First-principles data

Sc<sub>2</sub>PdAg in Fm-3m, no. 225, neutral Va<sub>Pd</sub> defect, 32-atom cell
functional: r2SCAN
density of states N(E) averaged over approximately E<sub>F</sub> ± 0.4 eV: 0.767 states/eV per atom

A15 Nb<sub>3</sub>Ge
functional: LDA
density of states N(E) averaged over approximately E<sub>F</sub> ± 0.4 eV: 1.089 states/eV per atom

TaW<sub>3</sub>N<sub>4</sub> in Pmm2, no. 25, Sb<sub>W</sub> defect (site 2 of 3), 1 in 12
functional: HSEsol
density of states N(E) averaged over approximately E<sub>F</sub> ± 0.4 eV: 0.240 states/eV per atom

corundum-type V<sub>2</sub>O<sub>3</sub> in R-3c, no. 167
functional: GAM
density of states N(E) averaged over approximately E<sub>F</sub> ± 0.4 eV: 0.716 states/eV per atom
spin polarization near the Fermi level: 99.33 %
largest single-site spin moment (m<sub>max</sub>): 1.981 Bohr magnetons
observed: ordered moment 1.2 μB (for V)

Mo3Cr in Pm-3n, neutral Mo-on-Cr antisite, 32-atom cell
functional: r2SCAN-L
density of states N(E) averaged over approximately E<sub>F</sub> ± 0.4 eV: 0.751 states/eV per atom

Rb<sub>2</sub>Mo<sub>3</sub>As<sub>3</sub> in P-6m2, no. 187, Cs<sub>Rb</sub> defect (site 1 of 2), 1 in 8
functional: r2SCAN+D3(BJ)-ATM
density of states N(E) averaged over approximately E<sub>F</sub> ± 0.4 eV: 0.507 states/eV per atom

Ba<sub>4</sub>In<sub>4</sub>AsP<sub>3</sub> in Pm, no. 6
functional: r2SCAN
density of states N(E) averaged over approximately E<sub>F</sub> ± 0.4 eV: 0.176 states/eV per atom
energy relative to the composition-weighted average of BaInP and BaInAs in their Pnma forms: 1.300 meV per atom

TiWN2 in P3m1
functional: SCAN
density of states N(E) averaged over approximately E<sub>F</sub> ± 0.4 eV: 0.558 states/eV per atom

CoIn6 in P4/mmm, Ga substituting for In (site 1 of 3), 1 in 24
functional: HSEsol
density of states N(E) averaged over approximately E<sub>F</sub> ± 0.4 eV: 0.492 states/eV per atom

ordered Cd<sub>0.5</sub>Hg<sub>0.5</sub>As<sub>2</sub> in F222, no. 22
functional: r2SCAN
density of states N(E) averaged over approximately E<sub>F</sub> ± 0.4 eV: 0.084 states/eV per atom
energy relative to the composition-weighted average of CdAs<sub>2</sub> and HgAs<sub>2</sub> in their I4122 forms: 6.316 meV per atom

PtPd<sub>3</sub>Ga<sub>4</sub> in R3, no. 146, In<sub>Ga</sub> defect (next to 6 Ga, 6 Pd and 1 Pt), 1 in 16
functional: WC
density of states N(E) averaged over approximately E<sub>F</sub> ± 0.4 eV: 0.269 states/eV per atom

La<sub>4</sub>AuBr<sub>5</sub> in C2/m, no. 12, Te<sub>Br</sub> defect (site 2 of 3), 1 in 15
functional: PBEsol
remark: doubtful: it relaxed to a cell whose proportions differ from the given one's by over 8%
density of states N(E) averaged over approximately E<sub>F</sub> ± 0.4 eV: 0.661 states/eV per atom

Ba<sub>2</sub>F<sub>5</sub> in Ibam, no. 72, Se<sub>F</sub> defect (site 2 of 3), 1 in 20
functional: r2SCAN
remark: doubtful: the average over energy may be far from the value at the Fermi level itself, and can even change the other way
density of states N(E) averaged over approximately E<sub>F</sub> ± 0.4 eV: 0.101 states/eV per atom

HfZrSbAs in P-3m1, no. 164, Si<sub>As</sub> defect (next to 6 Zr), 1 in 8
functional: TASK
density of states N(E) averaged over approximately E<sub>F</sub> ± 0.4 eV: 0.301 states/eV per atom

beta1-Cu<sub>3</sub>Al in Fm-3m, no. 225, Si<sub>Cu</sub> defect (next to 4 Al and 4 Cu), 1 in 24
functional: HSE06
density of states N(E) averaged over approximately E<sub>F</sub> ± 0.4 eV: 0.217 states/eV per atom

Mg<sub>3</sub>Cu<sub>2</sub>In<sub>2</sub> in P2/m, no. 10
functional: r2SCAN
density of states N(E) averaged over approximately E<sub>F</sub> ± 0.4 eV: 0.311 states/eV per atom

Ta3W2Mo2P7 in P3m1, Ti substituting for W (site 1 of 2), 1 in 6
functional: r2SCAN+rVV10
density of states N(E) averaged over approximately E<sub>F</sub> ± 0.4 eV: 0.349 states/eV per atom

Pd<sub>3</sub>B in P6<sub>3</sub>22, no. 182
functional: TM
density of states N(E) averaged over approximately E<sub>F</sub> ± 0.4 eV: 0.366 states/eV per atom

Hf<sub>3</sub>MoC<sub>2</sub>Si<sub>2</sub> in P3m1, no. 156, neutral Va<sub>Si</sub> defect (next to 3 Hf and 3 Mo), 32-atom cell
functional: HSE06
density of states N(E) averaged over approximately E<sub>F</sub> ± 0.4 eV: 0.288 states/eV per atom

LaZn<sub>2</sub>GeC in Cmcm, no. 63
functional: AM05
density of states N(E) averaged over approximately E<sub>F</sub> ± 0.4 eV: 0.389 states/eV per atom

Pd<sub>5</sub>Al<sub>6</sub> in C2/m, no. 12, Si<sub>Al</sub> defect (12-fold site), 1 in 30
functional: GAM
density of states N(E) averaged over approximately E<sub>F</sub> ± 0.4 eV: 0.322 states/eV per atom

PtIn<sub>2</sub> in Fm-3m, no. 225, Sn<sub>Pt</sub> defect, 1 in 8
functional: PBEsol+SOC
density of states N(E) averaged over approximately E<sub>F</sub> ± 0.4 eV: 0.382 states/eV per atom

LaYRh<sub>4</sub>Si<sub>4</sub> in Cmmm, no. 65
functional: PBEsol
density of states N(E) averaged over approximately E<sub>F</sub> ± 0.4 eV: 0.470 states/eV per atom

rock-salt CrN
functional: PBEsol
remark: not the ground state
density of states N(E) averaged over approximately E<sub>F</sub> ± 0.4 eV: 1.009 states/eV per atom
spin polarization near the Fermi level: 48.97 %
largest single-site spin moment (m<sub>max</sub>): 1.781 Bohr magnetons
observed: ordered moment 2.4 μB (for Cr, in the orthorhombic phase below the Néel point, by neutron diffraction)